Simulation summary

r2SCAN gives intermetallic HfTaFe3Co [#160] an E_form of -0.15 eV atom⁻¹.
PBEsol predicts that intermetallic NbFe4Al5 [#12] has an E_form of -0.37 eV atom⁻¹.
r2SCAN gives LiTaMoO6 [R3] a magnetic moment of 0.00 μ_B/atom.
r²SCAN+U predicts that Co3V2O8 [C2/m] has a magnetic moment of 0.23 μ_B/atom.
HSE06 gives ArAs2 [P-3m1] a calculated direct band gap of 2.76 eV.
a learned potential, on a structure that the potential relaxed and DFT didn't gives AlH12TeBrO9 [#146] a volume of the MLFF-optimized structure without DFT optimization of 10.24 A^3/atom, a MLFF formation energy E_form of the MLFF-optimised structure without DFT re-optimisation of -1.268 eV atom⁻¹ and a MLP-predicted formation energy with respect to competing phases for a structure relaxed by the MLP only, without DFT of 71 meV atom⁻¹.
r²SCAN+rVV10 predicts that europium bismuth sulfide (Eu2Bi2S5) [#164] (remark: the magnetic order is undecided) has a magnetic moment of 1.55 μ_B/atom.
r2SCAN predicts that Sr4PS2Cl [#65] has a magnetic moment of 0.00 μ_B/atom.
HSE06 gives cadmium gallium aluminum telluride (CdGaAlTe4) [#20] a calculated direct band gap of 1.54 eV.
r²SCAN+U+rVV10 gives Ba2CrO2(CO3) [#26] a maximum local moment m_max of 2.96 μ_B, a μ0M of 0.00 T and a ferromagnetic stabilization energy relative to the lowest competing magnetic order of -98 meV per magnetic atom.
In experiments on Nb2InC (P63/mmc), the density is 8.3 g/cm³. r2SCAN gives Nb2InC MAX phase [P63/mmc] a density of 8.21 g cm⁻³, an energy relative to competing phases of -59 meV atom⁻¹, an atomization energy per atom of 6.24 eV atom⁻¹ and a density of states at the Fermi level of 0.42 per eV per atom.
Experimentally, FePO4 (P3121) has a volume of 13.73 Å³/atom (diffraction). r²SCAN+U predicts that FePO4 (iron phosphate) [#7] has a cell volume per atom of 16.2 A^3/atom.